Computed values

Calculations on cubic AcTiO3 (space group Pm-3m, #221) with DFT (r2SCAN) yield a bulk modulus B0 of 184 GPa. With DFT (r2SCAN), we obtain for chalcopyrite BeSiAs2 a κph,a (300 K, r2SCAN BTE) of 123.64 W/(m·K), a lattice thermal conductivity along the b axis at 300 K (BTE, r2SCAN) of 123.64 W/(m·K), a lattice thermal conductivity along the c axis at 300 K (BTE, r2SCAN) of 124.73 W/(m·K), a phonon MFP at 50% of cumulative κL at 300 K from the Boltzmann transport equation with r2SCAN of 381.0 nm, a directionally averaged lattice thermal conductivity κl at 300 K for a monoisotopic composition (Peierls–Boltzmann equation, r2SCAN) of 125.20 W/(m·K) and a 4ph scattering rate Γ_4ph normalised by the total rate for heat-carrying modes at 300 K (BTE with r2SCAN force constants) of 13.9 %. Calculations on Sr5Bi3O (space group Pnma) with r2SCAN+rVV10 yield a modulus of rigidity of 17 GPa and a Young's modulus of elasticity of 44 GPa. Calculations on Fe5Ir (space group Cmmm) with G0W0@PBEsol yield a G0W0/PBEsol hot-electron lifetime at 2 eV of 3.8 fs, an inelastic mean free path λ for electrons at 2 eV from one-shot GW with a PBEsol starting point of 1.2 nm, an inelastic mean free path λ for electrons at 5 eV from one-shot GW with a PBEsol starting point of 1.1 nm, a τh at 2 eV (G₀W₀, PBEsol starting point) of 3.3 fs, a hole inelastic mean free path at 2 eV (G0W0 on top of PBEsol) of 0.8 nm and an IMFP of majority-spin electrons relative to minority-spin electrons at 2 eV (single-shot GW, PBEsol orbitals) of 12.5. With hybrid DFT (HSE06), we obtain for tetragonal BeHgSi2Sb4 (space group I-4, #82) a calculated energy gap of 0.92 eV. Calculations on delafossite copper gallium oxide (space group R-3m, #166) (temperature: 300) with DFT (PBEsol) yield a largest eigenvalue of the κl tensor at 300 K (Peierls–Boltzmann equation, DFT-PBEsol) of 38.59 W/(m·K), a κl,avg (300 K, isotopically pure, BTE, PBEsol) of 26.98 W/(m·K), a PBEsol-BTE ratio of four-phonon to total scattering for heat-transporting modes at T = 300 K of 17.0 %, a thermal-conductivity-weighted median phonon mean free path Λ50 at 300 K (Boltzmann transport, PBEsol) of 100.8 nm, a PBEsol lattice thermal conductivity κa at T = 300 K from the Peierls–Boltzmann equation of 20.49 W/(m·K) and a PBEsol phonon thermal conductivity in the b direction at 300 K from Boltzmann transport theory of 20.49 W/(m·K). Calculations on Ba2Ti5O9 (space group P4/mmm) with r2SCAN+rVV10, from the Fermi surface yield a mean plasma frequency of 1.35 eV. Calculations on Ag2HgGeSe2S2 (space group C2) with hybrid DFT (HSE06) yield a calculated minimum direct energy gap of 1.08 eV. With isotropic Eliashberg theory in PBEsol, with spin-orbit coupling, we obtain for Ta2Se (space group P4/nmm) a superconducting critical temperature Tc (isotropic Migdal–Eliashberg, SOC included) of 4.0 K. With r2SCAN+rVV10, we obtain for Co (space group Fm-3m) a mean atomic volume of 10.7 Å3/atom. Experimentally, it has a volume of 11.13 Å³/atom (diffraction). With Boltzmann equation in PET-OMat, on a structure that the potential relaxed and DFT didn't, we obtain for tetragonal Mn2ScO6 (space group P4_2/mnm, #136) (temperature: 300) an average phonon broadening relative to mode frequency at 300 K from the BTE with a machine-learning force field of 1.70 %, a coherence fraction κC/κL at 300 K (MLIP, BTE) of 5.00 %, a MLIP-BTE ratio of four-phonon to total scattering for heat-conducting modes at T = 300 K of 7.0 % and a thermal-conductivity-weighted median phonon mean free path at 300 K from the BTE with a machine-learning interatomic potential of 26.0 nm. Calculations on Ni2GeO4 (space group Fd-3m) with r2SCAN+U, by a search for non-collinear orders yield a total magnetic moment allowing for noncollinear order of 0.00 μB per formula unit. Calculations on tetragonal SrLa4ON4 (space group I4, #79) with hybrid DFT (HSE06) yield a calculated energy gap of 1.47 eV. Calculations on Rb2PtC2 (space group P-3m1) (temperature: 300, grain: 20, mass of: Rb, mass: 300.0) with Boltzmann equation in r2SCAN, with Rb's mass set to 300 yield a directionally averaged κL at 300 K from the r2SCAN phonon BTE with one element's mass altered of 7.21 W/(m·K), a maximum directional κL at 300 K from the r2SCAN phonon Boltzmann transport equation with one element's mass modified of 19.23 W/(m·K), a r2SCAN BTE phonon thermal conductivity κph in the direction of poorest heat conduction at 300 K, with one element assigned a different mass of 1.20 W/(m·K), a r2SCAN-BTE phonon thermal conductivity anisotropy factor (highest/lowest direction) at 300 K after changing the atomic mass of one element of 16.06, an orientationally averaged lattice thermal conductivity κl at 300 K with monoisotopic elements and mass substitution on one species (Peierls–Boltzmann equation, r2SCAN) of 7.25 W/(m·K) and a mean fractional linewidth ⟨Γ/ω⟩ at T = 300 K from the phonon BTE (r2SCAN, one element assigned a different mass) of 2.63 %. Calculations on orthorhombic Zn2VO4 (space group Imma, #74) with r2SCAN+U, with HSE06's ε∞ yield a static dielectric constant of 19.2. With hybrid DFT (HSE06), we obtain for Zn2PN3 (space group Cmc21) (temperature: 300) a HSE06 BTE lattice thermal conductivity κL in the best-conducting direction at 300 K of 32.44 W/(m·K), a Tr(κL)/3 of the isotope-pure crystal at 300 K from the phonon Boltzmann equation with HSE06 of 30.70 W/(m·K), a proportion of heat-carrying phonon scattering due to 4-phonon interactions at 300 K (Peierls-Boltzmann equation, HSE06 hybrid functional) of 5.0 %, a phonon mean free path at 50% cumulative lattice thermal conductivity at 300 K (BTE, HSE06) of 310.3 nm, a κL along a at 300 K (HSE06, BTE) of 29.17 W/(m·K) and a HSE06 phonon thermal conductivity in the b direction at 300 K from Boltzmann transport theory of 26.46 W/(m·K). Calculations on rhombohedral ordered Cd0.5Zn0.5Te0.5Se0.5 (space group R3m, #160) with r2SCAN+rVV10 yield a calculated density of 5.65 g/cm^3, an E_compound − E_competing phases of 32 meV per atom and an E_coh of 2.70 eV atom⁻¹. Calculations on LaMn2Ge2 (space group I4/mmm) with DFT (r2SCAN) yield a modulus of rigidity of 56 GPa and a Young's modulus of elasticity of 136 GPa. Calculations on a (110) slab of orthorhombic Bi2InTaO7 (space group Imma, #74) with DFT (r2SCAN) (remark: perhaps lowered by a distortion) yield a surface energy of 0.92 J m⁻². With DFT (r2SCAN), we obtain for a (10-14) slab of rhombohedral Fe4Co3Ge (space group R-3m, #166) an electron work function of 4.22 eV. With HSE06 with spin-orbit coupling where it matters, averaged at 300 K, over all directions, we obtain for rhombohedral CdIn4As4Se (space group R3m, #160) a HSE06 mean hole effective mass mh* of 0.30 m_e. With r2SCAN+rVV10, we obtain for a (100) slab of monoclinic Tl3S2 (space group Pm, #6) a surface energy of 0.35 J m⁻². With DFT (r2SCAN), we obtain for cubic zinc rhodium oxide (space group Fd-3m, #227) a calculated density of 7.20 g/cm^3, an E_compound − E_competing phases of -37 meV per atom and an E_coh of 4.53 eV atom⁻¹. Calculations on trigonal CaZn2P2 (space group P-3m1, #164) with r2SCAN+rVV10 yield a mean atomic volume of 18.8 Å3/atom. In the lab, it shows a volume of 19.31 Å³/atom (diffraction). With DFT (r2SCAN), we obtain for tetragonal ordered Cd0.5Zn0.5Se (space group P-4m2, #115) a calculated density of 5.44 g/cm^3, an E_compound − E_competing phases of 15 meV per atom and an E_coh of 2.69 eV atom⁻¹. With r2SCAN+rVV10, we obtain for SrZnSbF (space group P4/nmm) a modulus of rigidity of 20 GPa and a Young's modulus of elasticity of 53 GPa. With HSE06+D3, we obtain for MgCd4S5 (space group I-4) a calculated minimum direct energy gap of 2.66 eV, a calculated density of 4.40 g/cm^3 and an E_compound − E_competing phases of 25 meV per atom. Calculations on rhombohedral ordered Ba0.5Sr0.5O (space group R-3m, #166) (temperature: 300) with hybrid DFT (HSE06) yield a HSE06 BTE lattice thermal conductivity κL in the best-conducting direction at 300 K of 3.65 W/(m·K), a Tr(κL)/3 of the isotope-pure crystal at 300 K from the phonon Boltzmann equation with HSE06 of 3.64 W/(m·K), a proportion of heat-carrying phonon scattering due to 4-phonon interactions at 300 K (Peierls-Boltzmann equation, HSE06 hybrid functional) of 13.6 %, a phonon mean free path at 50% cumulative lattice thermal conductivity at 300 K (BTE, HSE06) of 10.5 nm, a κL along a at 300 K (HSE06, BTE) of 3.65 W/(m·K) and a HSE06 phonon thermal conductivity in the b direction at 300 K from Boltzmann transport theory of 3.65 W/(m·K). With DFT (r2SCAN), we obtain for D019 Fe3Ge a calculated density of 8.15 g/cm^3, an E_compound − E_competing phases of 37 meV per atom, an E_coh of 4.51 eV atom⁻¹ and a total density of states (TDOS) at EF of 0.54 per eV per atom. Calculations on the (10-1) surface of HfSe2S (space group P21/m) with r2SCAN+rVV10 yield a surface energy of 0.31 J m⁻². Calculations on rhombohedral Sc2PbTe (space group R-3m, #166) with r2SCAN+rVV10 yield a modulus of rigidity of 35 GPa and a Young's modulus of elasticity of 90 GPa. With Boltzmann equation in r2SCAN+rVV10, with Si's mass set to 72.6, we obtain for monoclinic Cu2HgSiTe3S (space group Cm, #8) (temperature: 300, mass of: Si, mass: 72.6) a coherence fraction κC/(κP + κC) at 300 K from r2SCAN BTE calculations with one element's mass modified of 6.05 %, a four-phonon contribution to the total scattering rate of heat-carrying phonons at 300 K with one element's mass modified (BTE, r2SCAN) of 23.0 %, a phonon mean free path at 50% cumulative lattice thermal conductivity at 300 K (BTE, r2SCAN, one element's mass changed) of 28.3 nm, a lattice thermal conductivity along the a axis at 300 K from the Boltzmann transport equation in r2SCAN with the atomic mass of one element changed of 1.47 W/(m·K), a κL along b at 300 K (r2SCAN, phonon BTE, modified mass for one element) of 1.34 W/(m·K) and a c-axis lattice thermal conductivity at 300 K from the Boltzmann transport equation in r2SCAN with the atomic mass of one element altered of 1.31 W/(m·K).